crystal, symmetry, system, functional, result, experiment
Br3LiMg3S2, "P3m1, No. 156", NM calculation, r2SCAN+rVV10, average volume per atom 21.7 Å³/atom, -
GeMgNiO4, "Imma, No. 74", -, r2SCAN, theoretical VBM–CBM gap 2.77 eV, -
Ti3O, P63/mcm, -, PBEsol, average volume per atom 13.5 Å³/atom, Ti3O (P-31c): volume = 13.72 Å³/atom (diffraction)
BiInSe3, "R3m, No. 160", -, r2SCAN+rVV10, E_f -0.55 eV per atom, -